Computed values

In the lab, NbPS (Immm) shows a volume of 16.08 Å³/atom (diffraction). At the PBEsol, at 300 K with vibrations level, NbPS (space group Immm) shows a volume at 300 K with vibrations by PBEsol of 15.91 Å³ per atom. Experiment gives ThOS (P4/nmm) a band gap of 2.22 eV (single crystal, single-crystal optical absorption) and a density of 8.78 g/cm³ (PbFCl type, X-ray density). According to HSE06 hybrid DFT, thorium oxysulfide (ThOS) (space group P4/nmm) has a theoretical least direct gap of 2.00 eV, a density of 8.80 g/cm³ and an energy above competing phases of -99 meV/atom. As measured, YbPt2 (Fd-3m) has a volume of 17.90 Å³/atom (diffraction). According to r²SCAN+D4, YbPt2 (space group Fd-3m) has a volume of 18 Å³/atom. At the r2SCAN meta-GGA level, CaNb2WSe6 (space group P-62m) shows a theoretical least direct gap of 1.22 eV. According to r2SCAN meta-GGA, huntite-type yttrium gallium borate has a hydrostatic piezoelectric coefficient of 0.0 pC/N, a largest piezoelectric shear coefficient of 16.8 pC/N and a largest coupling of a shear thickness vibration of 11.9 %. According to r2SCAN meta-GGA, Lu2RuCF2 (space group Immm) has a net magnetic moment of 0.0 μB/atom. At the r²SCAN+U level, Li2CrF4 (space group C2/m) shows a theoretical band gap of 2.4 eV. According to r2SCAN meta-GGA, barium zincate (BaZnO2) (space group Cmcm) has a theoretical least direct gap of 2.82 eV. According to r²SCAN+rVV10, Rb4Hg3Sn3F18 (space group C2/m) has a theoretical band gap of 2.8 eV. At the r²SCAN+rVV10 level, ZnSb2 (space group I4_1/amd) shows a net magnetic moment of 0.0 μB/atom. According to r²SCAN, of the electrons alone, at long wavelengths, NaBePdBr5 (space group Pm) has a birefringence of 0.487 and a refractive index of 1.983. At the r2SCAN meta-GGA level, Zn3ScGaO6 (space group R3m) shows a volume of 11 Å³/atom. At the DFT (PBEsol) level, IrCuBe2 (space group Fm-3m) shows a resistivity at 300 K of a square wire 8 nm wide of 16.9 μΩ cm. According to HSE06 hybrid DFT, AgZnVO4 (space group I-4) has a theoretical least direct gap of 3.84 eV. According to r2SCAN meta-GGA, YTiSi (space group P4/nmm) has a density of 4.41 g/cm³, an energy above competing phases of -34 meV/atom, a cohesive energy of 5.23 eV/atom and a states at Fermi level of 0.40 per eV per atom. According to an independent-particle absorption spectrum (r²SCAN, shifted to HSE06's gap), Li2Ge3ON4 (space group Cm) (gap: HSE06, wavelength: 589, thickness: 500) has a theoretical height of the onset of absorption above the band gap of 0.28 eV, a refractive index at 589 nm of 2.11 and a birefringence at 589 nm of 0.037.